Crystal & Symmetry & System & Theory & Remark & Result & lab value \\
\hline
ZrCuAg2 & I4/mmm & - & SevenNet-l3i5 (machine-learned potential) & - & minimum optical phonon frequency ω_min at the Γ point (imaginary modes negative) 94.78 cm^-1 & - \\
Hf2GaN & R-3m & - & DFT (PBEsol) & - & (ρλ)_avg over directions 15.99 10⁻¹⁶ Ω m²; basal-plane ρλ 16.08 10⁻¹⁶ Ω m²; (ρλ)_c 15.82 10⁻¹⁶ Ω m²; polycrystalline Poisson's ratio ν (Hill average) 0.268; longitudinal acoustic velocity (polycrystalline average) 4.885 km/s; v_t (polycrystal) 2.751 km/s & - \\
LuZrTi2P2 & I4mm, No. 107 & -0.75% isotropic strain within the (001) plane & MACE-MPA-0 (machine-learned potential) & - & minimum optical phonon frequency ω_min at the Γ point (imaginary modes negative) 119.8 cm^-1 & - \\
Sc2Si4O11 & P-1, No. 2 & - & rVV10 & - & bulk modulus B 66 GPa & - \\
RbCN & Pmmn & - & hybrid DFT (HSE06) & without LO-TO splitting & highest-frequency Γ mode without LO–TO splitting 2201 cm^-1 & - \\
Ca6InGaO2 & Fm-3m, No. 225 & - & vdW-DF-C09 & - & density of states within about 0.2 eV of the Fermi energy 0.735 states/eV per atom & - \\
Al4Se3S3 & Cm, No. 8 & - & PET-MAD-S 1.6+D3(BJ) (machine-learned potential) & - & arithmetic mean of the Voigt and Reuss shear moduli 23.50 GPa; Hill Young's modulus E_H 59.23 GPa; highest Γ-point phonon frequency of the simulation cell 508.3 cm^-1; mixing enthalpy with respect to P3m1 Al2Se3 and P3m1 Al2S3 11.70 meV per atom; polycrystalline Poisson's ratio ν (Hill average) 0.260 & - \\
2H-Si & - & biaxially strained by +2% in the (11-20) plane, cell otherwise fixed & spline MEAM (force field) & without LO-TO splitting & highest-frequency Γ mode without LO–TO splitting 484 cm^-1 & unstrained Si (4-layer polytype, P63/mmc): highest zone-centre phonon 516 cm⁻¹ (powder, Raman at room temperature) \\
ZrGe2O6 & P-31m, No. 162 & shear strain of +2.25% between the [11-20] and [0001] directions & DFT (LDA) & - & calculated VBM–CBM gap 3.40 eV & - \\
Bi4SOSe2Cl4 & Cm, No. 8 & - & HSE06+D3(BJ) & - & calculated VBM–CBM gap 2.09 eV & - \\
La2IrTe & R-3m, No. 166 & - & DFT (r2SCAN) & - & volume 30.4 A^3/atom & - \\
Al5PSb4 & I-4, No. 82 & - & DFT (PBEsol) & doubtful & m_e* 0.33 mₑ & - \\
Zr6Ge2Al & P-62m, No. 189 & - & PET-OMAD-S (machine-learned potential) & - & arithmetic mean of the Voigt and Reuss shear moduli 42.82 GPa; Hill Young's modulus E_H 113.4 GPa; elastic stiffness constant C11 170.5 GPa; elastic stiffness constant C12 83.63 GPa; elastic stiffness constant C13 87.28 GPa; elastic stiffness constant C33 123.9 GPa & - \\
γ-TiAl & - & shear strain of +2.4% between the [001] and [110] directions & PET-OMAD-S (machine-learned potential) & - & energy difference ΔE with respect to the unstrained lattice 3.096 meV per atom; shear component of the stress tensor 2.618 GPa & - \\
TaNbPt2Pd8 & C2/m, No. 12 & - & SG4 & - & formation enthalpy -0.44 eV atom⁻¹ & - \\
LaZnAl2Si & Fmm2, No. 42 & - & DFT (PBEsol) & - & volume 18.9 A^3/atom & - \\
Pb5S3Se2 & R-3m, No. 166 & - & DFT (PBEsol) & - & calculated direct band gap 0.173 eV & - \\
ZnSiO3 & R32, No. 155 & - & DFT (r2SCAN) & - & volume 8.8 A^3/atom & ZnSiO3 (C2/c): volume 11.05 Å³/atom (diffraction) \\
GaAlAs2 & Pmm2 & - & DFT (PBEsol) & doubtful & static dielectric constant 13.4 & - \\
RuCuAl2 & Fm-3m, No. 225 & - & DFT (PBEsol) & - & density of states within about 0.2 eV of the Fermi energy 0.399 states/eV per atom; ⟨v_F⟩ 6.894 10⁵ m/s; arithmetic mean of the Voigt and Reuss shear moduli 56.02 GPa; Hill Young's modulus E_H 152.0 GPa; elastic stiffness constant C11 201.1 GPa; elastic stiffness constant C12 163.9 GPa & - \\
CdZn4Te5 & Imm2, No. 44 & - & PET-OMAD-S (machine-learned potential) & - & formation enthalpy -0.39 eV atom⁻¹ & - \\
CuAlCl4 & I-4, No. 82 & - & DFT (PBEsol) & - & minimum optical phonon frequency ω_min at the Γ point (imaginary modes negative) 56.41 cm^-1; average high-frequency dielectric constant 3.095; directionally averaged long-wavelength refractive index 1.759; optical birefringence (extraordinary minus ordinary) 0.044 & - \\
LiF2 & P-1, No. 2 & - & SevenNet-l3i5 (machine-learned potential) & - & volume 11.6 A^3/atom & - \\
YAg2GaS4 & I-4, No. 82 & lattice parameters set to ScAg2GaS4 values & DFT (r2SCAN) & without LO-TO splitting & highest-frequency Γ mode without LO–TO splitting 365 cm^-1 & - \\
ZrAuAg2 & Pmm2, No. 25 & - & optB88-vdW & doubtful: it includes the strain energy of another functional's geometry & formation enthalpy -0.20 eV atom⁻¹ & - \\
YRu2P2 & I4/mmm & - & DFT (PBEsol) & - & theoretical density 7.689 g/cm3; average nearest-neighbor distance 2.478 Å; a-axis lattice constant 4.007 Å; unit-cell edge length c 9.494 Å; average Y-site bond length (16 nearest neighbors) 3.089 Å & - \\
TaRuNiCu & I-4m2, No. 119 & - & DFT (PBEsol) & without LO-TO splitting & highest-frequency Γ mode without LO–TO splitting 217 cm^-1 & - \\
Tl2PtBr5Cl & I4mm & - & SCAN+rVV10 & - & calculated direct band gap 1.421 eV & - \\
Sc2InYN4 & P4mm, No. 99 & - & PET-OMAD-S+D3(BJ) (machine-learned potential) & - & arithmetic mean of the Voigt and Reuss shear moduli 128.3 GPa; Hill Young's modulus E_H 314.8 GPa; elastic stiffness constant C11 385.7 GPa; elastic stiffness constant C12 91.26 GPa; elastic stiffness constant C13 108.6 GPa; elastic stiffness constant C33 341.1 GPa & - \\
VTi3C2N2 & P4/mmm & - & SevenNet-0 (machine-learned potential) & - & elastic stiffness constant C44 116.7 GPa; polycrystalline Poisson's ratio ν (Hill average) 0.289; longitudinal acoustic velocity (polycrystalline average) 9.629 km/s; v_t (polycrystal) 5.243 km/s; θ_D from the mean sound velocity 819.3 K & - \\
V3B4 & Immm & +2% uniaxial strain along [100] & HISS & - & volume 8.3 A^3/atom & unstrained V3B4 (Immm): volume 8.62 Å³/atom (295 K, diffraction) \\
Ca2La4Sn2ON & I4/mmm & - & PBEsol+SOC & - & calculated VBM–CBM gap 0.00 eV & - \\